Ta<sub>2</sub>Nb<sub>7</sub> in C2/m, under 4 GPa by HSE12s => calculated energy gap 0.00 eV
AgZn<sub>5</sub> in P4/mmm by DFT (PBEsol) => E<sub>form</sub> 0.01 eV per atom
CaRuFeP<sub>2</sub> in I-4m2 by WC => E<sub>form</sub> -0.92 eV per atom
Rh8Co in I4/mmm, at 4 GPa by DFT (r2SCAN) (remark: doubtful: two programs disagree under PBEsol) => net magnetic moment μ 0.34 μ_B/atom
AlIn<sub>2</sub>N<sub>2</sub>P in Imm2 by DFT (PBEsol) (remark: without LO-TO splitting) => ω<sub>max</sub>(Γ) 659 cm-1
SrV<sub>2</sub>MoO<sub>8</sub> in C2/m, biaxially strained by -2.25% in the (010) plane by DFT (r2SCAN) => length of lattice vector a 9.389 Å, cell length b 5.673 Å, lattice parameter c 6.606 Å, calculated density 3.902 g cm⁻³, mean NN distance 1.797 Å, shortest center-to-vertex distance in the Mo coordination polyhedron 1.939 Å
Nb4Co4SiGe3 in P-43m by DFT (PBEsol) (remark: doubtful) => hole eff. mass (directional harmonic avg.) 0.561 mₑ
dimanganese boride in I4/mcm by DFT (PBEsol) => E<sub>form</sub> -0.48 eV per atom [experimental value: formation enthalpy = -91.6 kJ/mol (tetragonal, 298 K)]
Co<sub>3</sub>P<sub>2</sub>O<sub>8</sub> in P-1 by DFT (r2SCAN) => calculated density 4.186 g cm⁻³, mean NN distance 1.644 Å, length of lattice vector a 4.937 Å, cell length b 5.143 Å, lattice parameter c 6.470 Å, average nearest-neighbor distance at the 4-coordinate Co site 2.023 Å [experimental value: Co3P2O8 (monoclinic, P21/c): density = 3.8 g/cm³]
Ru<sub>2</sub>Ir<sub>9</sub>Co in P4/mmm, biaxially strained by +0.5% in the (100) plane by optPBE-vdW (remark: doubtful) => net magnetic moment μ 0.05 μ_B/atom
Cu4O3 in I41/amd, -0.8% biaxial strain in the (110) plane by DFT (r2SCAN) => cell volume per atom 11.8 Å3/atom [experimental value: unstrained Cu4O3 (I41/amd): volume = 12.09 Å³/atom (diffraction)]
Co<sub>4</sub>PtPd<sub>2</sub>Ni<sub>3</sub> in P4mm by v2-sregTM => net magnetic moment μ 1.01 μ_B/atom
Li<sub>2</sub>CdSn in Fm-3m by DFT (LDA) => E<sub>form</sub> -0.39 eV per atom
L12 Fe<sub>3</sub>Ge, uniaxially strained by -1% along [001] by DFT (PBEsol) => DOS within ~0.2 eV of E<sub>F</sub> 0.772 states/eV per atom, mean Fermi velocity ⟨v<sub>F</sub>⟩ 2.373 10⁵ m/s, DOS spin polarization near E<sub>F</sub> -65.43 %, highest spin moment of any atom 2.143 μB, E<sub>MAE</sub> (easy axis > 0) -0.021 meV atom⁻¹, volumetric magnetocrystalline anisotropy K<sub>mc</sub> (positive for easy axis, negative for easy plane) -0.297 MJ/m³ [experimental value: unstrained Fe3Ge (Pm-3m): ordered moment = 2.2 μB (for Fe, magnetization and Mossbauer spectroscopy)]
zinc metagermanate in R32 by rigid-ion Morse (force field) => elastic tensor component C<sub>44</sub> 84.53 GPa, ν<sub>H</sub> 0.293, v<sub>L</sub> (polycrystal) 7.118 km s⁻¹, isotropic aggregate V<sub>S</sub> 3.848 km s⁻¹, θ<sub>D</sub> from elastic constants 601.2 K
Zr<sub>2</sub>TiWN<sub>4</sub> in C2/m by DFT (PBEsol) => cell volume per atom 10.6 Å3/atom
C<sub>2</sub>H<sub>8</sub>MgN<sub>2</sub>O<sub>4</sub>Se<sub>2</sub> in P2<sub>1</sub>/c, under 8 GPa by r2SCAN+rVV10 => cell volume per atom 9.5 Å3/atom
CsIBr in Cm by hybrid DFT (HSE06) (remark: doubtful) => electron effective mass 0.53 mₑ
Ni<sub>3</sub>CuO in Pm-3m by BEEF-vdW => E<sub>form</sub> -0.12 eV per atom
TiMo<sub>15</sub> in Pm-3m by HISS+SOC => calculated energy gap 0.00 eV
Pd<sub>4</sub>Au<sub>2</sub>Ag<sub>3</sub> in C2/m by DFT (PBEsol) (remark: doubtful) => DOS within ~0.2 eV of E<sub>F</sub> 0.467 states/eV per atom
WTiMo2Te8 in Imm2 by rev-vdW-DF2 => cell volume per atom 25.6 Å3/atom
Be2SbN3 in Cmc21 by HSE06+BSE => BSE refractive index at 589 nm 2.475
CdHgZn<sub>2</sub>Te<sub>4</sub> in Cm, biaxially strained by -0.5% in the (001) plane by Stillinger-Weber (force field) => cell volume per atom 30.8 Å3/atom
antimony phosphide in C2/m, under 2 GPa by DFT (r2SCAN) => longest P–X distance (X = first-shell neighbor) 2.193 Å, ΔV/V<sub>0</sub> -5.824 %
Cs2HgSe2 in C2/m, on the lattice of Cs2HgPo2 by AM05 (remark: doubtful: a control may not isolate what it is meant to, or may not be quite as described) => electron effective mass 0.39 mₑ
Zr<sub>2</sub>TiWSi<sub>4</sub> in Pm by DFT (PBEsol) => cell volume per atom 15.7 Å3/atom
Hf<sub>2</sub>FeZn in P4/mmm by DFT (PBEsol) => lowest Γ-point phonon frequency excluding acoustic modes (imaginary reported as negative) 82.83 cm-1
TaNb6MoC4 in P3m1 by DFT (r2SCAN) => E<sub>form</sub> -0.58 eV per atom
CrMnF6 in R-3 by vdW-DF-cx => net magnetic moment μ 0.12 μ_B/atom
KRbU<sub>2</sub>O<sub>6</sub> in Fm-3m, uniaxially strained by +1% along [111] by hybrid DFT (HSE06) (remark: doubtful: the result may have an error that comes from the set-up or the analysis) => median optical transition energy 10.37 eV
MnNbGaC in P-6m2 by PET-OMat-S (machine-learned potential) => cell volume per atom 13.0 Å3/atom